r2SCAN+rVV10 run on Sn2(BF4)F3 (P21/c) finished: shear modulus μ = 10 GPa, modulus of elasticity = 25 GPa
r2SCAN meta-GGA run on Zn3Sr4Ge (Pmm2, No. 25) finished: shear modulus μ = 16 GPa, modulus of elasticity = 41 GPa
r2SCAN+rVV10 run on SnPt2Y (P63/mmc, No. 194) finished: shear modulus μ = 57 GPa, modulus of elasticity = 152 GPa
r2SCAN+rVV10 run on Y2Se5O13 (P-1) finished: shear modulus μ = 24 GPa, modulus of elasticity = 60 GPa
r2SCAN meta-GGA run on CrNbO4 (chromium niobate) (Pbcn, No. 60) finished: shear modulus μ = 111 GPa, modulus of elasticity = 290 GPa; vs lab value: CrNbO4 (alloy, P42/mnm): shear modulus 100 GPa, Young's modulus 253 GPa
r2SCAN+rVV10 run on AlIn2N3 (Cmc21, No. 36) finished: shear modulus μ = 77 GPa, modulus of elasticity = 199 GPa
r2SCAN meta-GGA run on Rb2MnO4 (rubidium manganate) (Pnma, No. 62) finished: shear modulus μ = 15 GPa, modulus of elasticity = 38 GPa
r2SCAN meta-GGA run on TiTaSi (Fddd) finished: shear modulus μ = 127 GPa, modulus of elasticity = 311 GPa
r2SCAN meta-GGA run on Mg3CaGeN4 (Cm, No. 8) finished: shear modulus μ = 69 GPa, modulus of elasticity = 174 GPa
r2SCAN+rVV10 run on Cu8Sn (I4/mmm) finished: shear modulus μ = 45 GPa, modulus of elasticity = 123 GPa
r2SCAN meta-GGA run on Cd4HgS5 (R3m, No. 160) finished: shear modulus μ = 17 GPa, modulus of elasticity = 45 GPa
r2SCAN+rVV10 run on CaRe2O8 (calcium perrhenate) (P-3m1, No. 164) finished: shear modulus μ = 18 GPa, modulus of elasticity = 44 GPa